DD-r2SCANH with spin-orbit coupling predicts that Cs2Ni3Se4 (Fmmm) has an energy by which the lowest direct gap exceeds the band gap with the DD-r2SCANH functional of 0.31 eV. vdW-DF2 predicts that silicon chloride trifluoride (P2$_1$) has a mean atomic volume of 19.0 Å3/atom. LAK gives SrLiSb (P6$_3$/mmc) a formation energy from the elements of -0.99 eV/atom. r²SCAN gives RuIr2S4 (C2/m) a formation energy from the elements of -0.34 eV/atom. HSE gives disodium selenide (Pnma) a calculated energy gap of 2.62 eV. r2SCAN+rVV10 predicts that spinel mercury thiochromite has a maximum on-site magnetic moment of 2.78 μB, a saturation magnetisation μ_0M_s of 0.52 T and a min(E$_{non}$-FM) − E$_{FM}$ of 15 meV per magnetic atom. Experiment gives it an ordered moment of 2.7 μB (for Cr, give or take 0.1, at 1.5 K, by neutron diffraction, on a powder) and a saturation moment per atom of 0.764 μB (spinel). r²SCAN predicts that Mn$_8$ScGe$_4$ (P6/mmm) has a maximum on-site magnetic moment of 3.73 μB, a saturation magnetisation μ_0M_s of 0.00 T, an absolute DOS spin polarization at E$_F$ of 0.0 % and a min(E$_{non}$-FM) − E$_{FM}$ of -105 meV per magnetic atom. GGA-PBE predicts that Pt$_2$ErSi (Pnma) has a calculated density of 13.94 g/cm^3, an energy relative to competing phases of -52 meV per atom and a N(E$_F$) of 0.38 per eV per atom. r²SCAN gives Ac$_7$B$_2$N$_9$ (P3) a calculated density of 8.90 g/cm^3, an energy relative to competing phases of 46 meV per atom and a cohesive energy E$_c$ of 5.81 eV/atom. rev-vdW-DF2 predicts that LiOH (P4/nmm) has a calculated offset of the lowest direct gap above the band gap E$_g$ in a free-standing single layer of 0.00 eV, an IP of the freestanding monolayer of 5.27 eV, a vacuum potential step across an isolated monolayer of 0.00 eV, a calculated bandgap difference ΔE$_g$ (isolated layer minus bulk crystal) of -0.40 eV and a net magnetic moment per unit area of a freestanding monolayer of 0 μB per nm². r²SCAN predicts that In$_8$IrSc$_2$ (P4/mmm) has a formation energy from the elements of -0.40 eV/atom. r²SCAN predicts that Cs2CoH7 (Imm2) has a calculated smallest direct gap of 3.01 eV. r2SCAN+rVV10 gives Ni$_4$K$_2$GeP$_3$ (Pm) a mean atomic volume of 19.0 Å3/atom. r²SCAN predicts that KSb (P2$_1$/c) has a mean atomic volume of 38.6 Å3/atom. In the lab, it shows a volume of 37.95 Å³/atom (diffraction). r²SCAN gives Zr$_3$Te$_2$S$_2$Br$_4$ (P2/m) a mean atomic volume of 31.2 Å3/atom. r²SCAN gives KPbO2F (P4/mbm) a mean atomic volume of 15.7 Å3/atom. r2SCAN+rVV10 gives Ta$_3$Ba$_2$NaO$_{10}$ (I$\bar{4}$m2) a magnetization M of 0.00 μB/atom. HSE gives KAcS2 (P63/mmc) a formation energy from the elements of -2.08 eV/atom. HSE predicts that Cs2Al2As2O7 (Imm2) has a calculated energy gap of 4.85 eV. r²SCAN gives In$_2$Ra$_3$O$_5$Cl$_2$ (I4/mmm) a formation energy from the elements of -2.44 eV/atom. GGA-PBE predicts that PdLaSi$_3$ (I4mm) has a magnetization M of 0.00 μB/atom. r2SCAN+U predicts that MnCsCl$_4$ (P2$_1$/c) has a mean atomic volume of 29.5 Å3/atom. GGA-PBE predicts that Hf2SiO6 (P-1) (no spin) has a mean atomic volume of 11.1 Å3/atom. r²SCAN predicts that BaCaTc2O6 (Cmcm) has a formation energy from the elements of -2.37 eV/atom.